Computed values

* tetragonal BaRuAs (P4/nmm, No. 129): MACE-MPA-0 (machine-learned potential) formation enthalpy -0.66 eV atom⁻¹
* tetragonal CaCl2 (P42/mnm, No. 136): LDA formation enthalpy -2.64 eV atom⁻¹ [lab value: CaCl2 (Pnnm): formation enthalpy = -795 kJ/mol (298.15 K)]
* tetragonal Tl2WO4 (I-42m, No. 121): r2SCAN wavenumber of the lowest-lying optical phonon at the Brillouin zone centre (negative if imaginary) -38.06 cm^-1, mean electronic dielectric constant ε∞ 3.062, long-wavelength index of refraction (isotropic average) 1.750, ne − no 0.018 [lab value: Tl2WO4 (phase not stated): refractive index = 2.08 (at 589 nm)]
* hexagonal CdHfZn4 (P6/mmm, No. 191): PET-OMAD-S (machine-learned potential) C44 19.86 GPa, ν_VRH 0.314, longitudinal sound speed in the polycrystalline material 3.857 km s⁻¹, transverse wave speed cT in a polycrystalline solid 2.009 km s⁻¹, Debye temperature from elastic constants 264.1 K
* cubic Dy2CuAu (Fm-3m, No. 225): PBEsol+U electronic density of states near the Fermi level (within about 0.2 eV) 4.188 states/eV per atom, Fermi velocity averaged over the Fermi surface 0.798 10⁵ m/s, electron spin polarization in an energy window around EF -87.77 %, largest atomic spin magnetic moment 4.772 μB
* monoclinic Se (C2/m, No. 12), at 3 GPa: rVV10 (remark: without LO-TO splitting) highest optical phonon frequency at Γ 166 cm^-1 [lab value: Se (chain-structured selenium, P3121) at ambient pressure: highest zone-centre phonon = 236 cm⁻¹ (powder, Raman spectroscopy)]
* orthorhombic TlInF2 (Imma, No. 74): rVV10 harmonic average of the effective mass of holes over crystal directions 1.308 m_e, frequency of the highest optical mode at Γ in the computed cell 246.2 cm^-1
* HfGe3O8 (Pm): r²SCAN50 calculated energy band gap 8.38 eV
* ZnHgTe2 (P3m1): HSE06 wavenumber of the lowest-lying optical phonon at the Brillouin zone centre (negative if imaginary) 20.62 cm^-1
* tetragonal Cu2HgSiSe4 (I-42m, No. 121): PET-OMAD-S (machine-learned potential) C44 32.71 GPa, ν_VRH 0.346, longitudinal sound speed in the polycrystalline material 3.923 km s⁻¹, transverse wave speed cT in a polycrystalline solid 1.903 km s⁻¹, Debye temperature from elastic constants 227.1 K
* tetragonal ZnSb2 (I4122, No. 98): PET-OMat-S (machine-learned potential) wavenumber of the lowest-lying optical phonon at the Brillouin zone centre (negative if imaginary) 43.51 cm^-1
* Ta3Nb3CN2 (P3m1): BLYP V/N 14.3 Å^3/atom
* α-BiB3O6 (C2): HSE06 calculated smallest valence-to-conduction band gap at the same k-point 5.861 eV
* Sr5CaMg2Ag4 (I4/mmm): PBEsol (remark: without LO-TO splitting) highest optical phonon frequency at Γ 170 cm^-1
* orthorhombic LaPdNi4 (Cmmm, No. 65): r2SCAN electronic density of states near the Fermi level (within about 0.2 eV) 0.810 states/eV per atom, electron spin polarization in an energy window around EF -61.29 %, largest atomic spin magnetic moment 0.538 μB
* monoclinic Ba4SnSiO8 (Pm, No. 6): MACE-MPA-0 (machine-learned potential) V/N 19.6 Å^3/atom
* trigonal HfTa3C2As2 (P3m1, No. 156): vdW-DF3-opt1 electronic density of states near the Fermi level (within about 0.2 eV) 0.247 states/eV per atom
* monoclinic CoNi2Si3P6 (C2, No. 5): PBEsol V/N 16.4 Å^3/atom
* Bi4SeTe5 (C2/m): PBEsol V/N 34.0 Å^3/atom
* orthorhombic Hf2MoTl (Cmmm, No. 65): MS-PBEl electronic density of states near the Fermi level (within about 0.4 eV) 0.552 states/eV per atom
* α-B (R-3m), at 5 GPa: r2SCAN G_Hill 219.8 GPa, Hill-averaged Young's modulus 502.3 GPa, C11 502.4 GPa, C12 123.2 GPa, C13 50.06 GPa [lab value: B (phase not stated) at ambient pressure: Young's modulus = 400 GPa; B (β-rhombohedral (R-105), R-3m) at ambient pressure: shear modulus = 203 GPa (sound velocity)]
* tetragonal Sc2NbZn (P4/mmm, No. 123): HSE06 bulk modulus B 91 GPa
* tetragonal LiCuSc2Se4 (I-42m, No. 121), [100]–[001] shear strain: +5.4%: vdW-DF2 calculated energy band gap 1.53 eV
* tetragonal Nb2Rh (I4/mcm, No. 140): HSE06 (remark: doubtful: it includes the strain energy of another functional's geometry) formation enthalpy -0.37 eV atom⁻¹
* tetragonal YIrPO (P4/nmm, No. 129): PBEsol C33 149.0 GPa, C44 39.05 GPa, ν_VRH 0.297, longitudinal sound speed in the polycrystalline material 4.913 km s⁻¹, transverse wave speed cT in a polycrystalline solid 2.640 km s⁻¹, Debye temperature from elastic constants 354.3 K
* monoclinic Mn2VO4 (C2/m, No. 12): PBEsol+SOC (remark: not the ground state) largest atomic spin magnetic moment 4.184 μB, maximum absolute local orbital moment 0.037 μB
* tetragonal RbCl2F (P4/mmm, No. 123): PET-MAD-S 1.6 (machine-learned potential) C44 0.62 GPa, ν_VRH 0.369
* Mg5Se4Te (R3m): PET-OMat-S (machine-learned potential) bulk modulus B 42 GPa
* double perovskite Ba2ScNbO6: LDA (remark: doubtful: it includes the strain energy of another functional's geometry) formation enthalpy -3.51 eV atom⁻¹
* tetragonal CsLi2Cl3 (P-4m2, No. 115): HISS+SOC calculated energy band gap 7.57 eV
* trigonal ScAl5N6 (P3m1, No. 156), biaxially strained by +3% in the (0001) plane: PBEsol (remark: without LO-TO splitting) highest optical phonon frequency at Γ 803 cm^-1
* cubic Nb2CrMn (Fm-3m, No. 225), with the lattice vectors of Nb2CrRu: LDA calculated energy band gap 0.00 eV